Q: What does DD-r²SCANH give for Pd substituting for Sn in 2H-SnS2 (P-3m1) (1 in 9)?
A: The calculated largest gap near EF is 2.224 eV and the calculated energy gap between occupied and unoccupied states is 2.224 eV.
In experiments on SnS2 (P-3m1), the band gap is 2.1 eV (n-type).

Task: estimate the HSE result for tantalum-site niobium (Nb_Ta) in M-type gadolinium tantalate (1 in every 4 substituted).
Answer: calculated largest gap near EF 5.401 eV, calculated energy gap between occupied and unoccupied states 5.401 eV, net μ_spin per cell 28 μB and largest atomic spin magnetic moment 6.943 μB

Task: estimate the r²SCANh result for Al6Ge5 (R-3c).
Answer: calculated largest gap near EF 1.091 eV and calculated energy gap between occupied and unoccupied states 1.091 eV

Task: estimate the B3LYP result for neutral antisite magnesium on the lanthanum sublattice (Mg_La) in double perovskite La₂MgGeO₆ (periodic cell with 30 atoms).
Answer: calculated largest gap near EF 5.410 eV, net μ_spin per cell 1 μB and largest atomic spin magnetic moment 0.121 μB

Q: What does DD-RSH-CAM give for selenium-site sulfur (S_Se) (next to 3 Be and 1 Mg) in Be₂MgSe₃ (Cc) (16.7% S doping)?
A: The calculated largest gap near EF is 4.112 eV and the calculated energy gap between occupied and unoccupied states is 4.112 eV.

Task: estimate the HSE result for a neutral H interstitial in BaBr2 (P31m) (27-atom cell).
Answer: calculated largest gap near EF 2.595 eV, calculated energy gap between occupied and unoccupied states 2.595 eV, net μ_spin per cell 1 μB and largest atomic spin magnetic moment 0.255 μB

Q: What does r²SCAN give for titanium-site niobium (Nb_Ti) in TiHf₂GeO₈ (Pmmm) (1 in every 4 substituted) (remark: doubtful: the moment doesn't fit the electron count, so bands are partly filled on this k-mesh)?
A: The calculated largest gap near EF is 2.324 eV and the calculated energy gap between occupied and unoccupied states is 0.000 eV.

Task: estimate the mBEEF result for neutral antisite sulfur on the tellurium sublattice (S_Te) (next to 3 Bi) in Ge₂Bi₂STe₄ (R3m) (periodic cell with 36 atoms).
Answer: calculated largest gap near EF 0.617 eV and calculated energy gap between occupied and unoccupied states 0.617 eV

Task: estimate the HSE result for MnLiSb (P4/nmm).
Answer: calculated largest gap near EF 1.283 eV, calculated energy gap between occupied and unoccupied states 1.283 eV and largest atomic spin magnetic moment 4.509 μB

Q: What does r²SCANh give for oxygen-site phosphorus (P_O) (next to 2 Pt and 1 Ti) in PtTiO₄ (I4₁md) (1 in every 24 substituted) (remark: doubtful)?
A: The calculated largest gap near EF is 0.848 eV.

Q: What does HSE give for Ru substituting for Hf in cotunnite HfO2 (Pnma) (1 in 8)?
A: The calculated largest gap near EF is 2.225 eV, the calculated energy gap between occupied and unoccupied states is 2.225 eV and the net μ_spin per cell is 2 μB.
Measurements on undoped HfO2 (phase not stated) find a band gap of 5.8 eV (approximate value).

Q: What does HSE give for calcium-site rhenium (Re_Ca) in titanite-type CaGe₂O₅ (C2/c) (16.7% Re doping)?
A: The calculated largest gap near EF is 1.994 eV, the calculated energy gap between occupied and unoccupied states is 0.703 eV and the net μ_spin per cell is 3 μB.

Q: What does AM05 give for gallium-site silicon (Si_Ga) (site 1 of 2) in GaCs₃P₂ (P2₁/c) (1 in every 8 substituted)?
A: The calculated largest gap near EF is 0.733 eV and the calculated energy gap between occupied and unoccupied states is 0.157 eV.

Q: What does HSE give for calcium-site barium (Ba_Ca) in cubic antiperovskite Ca₃GeO (1 in every 21 substituted)?
A: The calculated largest gap near EF is 0.360 eV and the calculated energy gap between occupied and unoccupied states is 0.360 eV.
Experimentally, Ca3GeO (Imma) has an optical gap of 0.8 eV (from a Tauc plot for a direct gap, at room temperature, by diffuse reflectance, on a pressed powder).

Q: What does B3LYP give for Mn substituting for Ge in Cu2ZnGeTe4 (I-4) (1 in 4) (remark: doubtful: the moment doesn't fit the electron count, so bands are partly filled on this k-mesh)?
A: The calculated largest gap near EF is 0.682 eV, the calculated energy gap between occupied and unoccupied states is 0.000 eV, the net μ_spin per cell is 3.75 μB and the largest atomic spin magnetic moment is 4.432 μB.

Q: What does r²SCAN+D3(BJ)-ATM give for SrB₂F₈ (C2/m)?
A: The calculated largest gap near EF is 9.286 eV and the calculated energy gap between occupied and unoccupied states is 9.286 eV.

Task: estimate the HSE12s result for nickel-site chromium (Cr_Ni) in CdI2-type nickel dioxide (1 in every 9 substituted).
Answer: calculated largest gap near EF 2.150 eV, calculated energy gap between occupied and unoccupied states 2.150 eV, net μ_spin per cell 2 μB and largest atomic spin magnetic moment 1.818 μB

Q: What does HSE give for Ga₂CuAuO₄ (P6̄m2)?
A: The calculated largest gap near EF is 1.530 eV and the calculated energy gap between occupied and unoccupied states is 1.530 eV.

Task: estimate the DFT-LDA result for carbon-site boron (B_C) in calcite calcium carbonate (1 in every 8 substituted).
Answer: calculated largest gap near EF 4.796 eV and calculated energy gap between occupied and unoccupied states 0.052 eV

Q: What does HSE give for magnesium-site strontium (Sr_Mg) in VMgO₂ (I4₁/amd) (1 in every 8 substituted)?
A: The calculated largest gap near EF is 2.015 eV, the calculated energy gap between occupied and unoccupied states is 2.015 eV, the net μ_spin per cell is 0.001 μB and the largest atomic spin magnetic moment is 2.595 μB.

Task: estimate the DD-r²SCANH result for a neutral Al vacancy (site 3 of 3) in ScAl2N3 (P-6m2) (48-atom cell) (remark: doubtful: the moment doesn't fit the electron count, so bands are partly filled on this k-mesh).
Answer: calculated largest gap near EF 2.733 eV, calculated energy gap between occupied and unoccupied states 0.000 eV, net μ_spin per cell 2.5 μB and largest atomic spin magnetic moment 0.465 μB

Task: estimate the DD-RSH-CAM result for neutral antisite arsenic on the aluminum sublattice (As_Al) (site 7 of 7) in Al₇InP₄As₄ (Pm) (periodic cell with 32 atoms).
Answer: calculated largest gap near EF 0.760 eV and calculated energy gap between occupied and unoccupied states 0.760 eV

Q: What does HSE12s give for germanium-site iron (Fe_Ge) in orthorhombic copper germanate (1 in every 6 substituted) (remark: not the ground state)?
A: The calculated largest gap near EF is 3.450 eV, the calculated energy gap between occupied and unoccupied states is 0.000 eV, the net μ_spin per cell is 10 μB and the largest atomic spin magnetic moment is 4.093 μB.
In the lab, undoped CuGeO3 (Pmma) shows an optical gap of 3.5 eV (roughly, at an unstated temperature, from the absorption edge).

Task: estimate the TASK result for Ti2Pd2AlSb (I-42d).
Answer: calculated largest gap near EF 0.798 eV and calculated energy gap between occupied and unoccupied states 0.798 eV